First-principles data

Lu2NSeF (C2/m) by GGA-PBEsol → K_0 81 GPa
ZrWMoN2 (Cc) by LDA (remark: doubtful: it includes the strain energy of another functional's geometry) → ΔE_f -1.0 eV atom⁻¹
Zr4Ag3AuZn4 (Imm2) by r²SCAN → ΔE_f -0.3 eV atom⁻¹
Sc2NiSb (Amm2) by MACE-MPA-0 (machine-learned potential) → atomic volume 20 Å^3/atom
LiNb3O8 (C2/c) by GGA-PBEsol → computed E_g 2.9 eV [measured: LiNb3O8 (P21/c): band gap 3.71 eV (powder, diffuse reflectance)]
Ga4Al4TeSe7 (P3m1), +2% uniaxial strain along [11-20], other dimensions held by PET-MAD-S 1.6+D3(BJ) (machine-learned potential) → elastic strain energy 2.851 meV per atom, uniaxial normal stress (compression negative) 1.782 GPa
Cs2LaAgBr6 (Fm-3m) by revPBE0 → computed min. direct gap 5.902 eV
ordered CdGe0.5Si0.5Sb2 (I-4) by HSE06 → atomic volume 31 Å^3/atom
HgCd5S3Se3 (P3m1) by r²SCAN → electron effective mass 0.10 m_e
Mg2Zn3Se5 (R3m) by GGA-PBEsol → electron effective mass 0.12 m_e
PbGe4SSe4 (R3m) by B3LYP (remark: doubtful) → computed min. direct gap 0.811 eV
LiZrPdGa (F-43m) by TPSS → ΔE_f -0.6 eV atom⁻¹
BeCd4Se3Te2 (Imm2), at 2 GPa by DD-RSH-CAM → computed E_g 1.8 eV
ordered In2STe1.5Se0.5 (P1), (010) biaxial strain, ε = -1% by HSE06 → computed E_g 1.9 eV
TaNbV (Imma) by TPSS → DOS near E_F (about ±0.4 eV) 1.085 states/eV per atom
Zr3RuZn2 (P4/mmm) by GGA-PBEsol → DOS near E_F (about ±0.2 eV) 0.458 states/eV per atom, modulus of rigidity (Hill average) 51.52 GPa, polycrystalline Young's modulus (Hill) 137.5 GPa, stiffness matrix element C11 195.4 GPa, stiffness matrix element C12 120.3 GPa, stiffness matrix element C13 113.9 GPa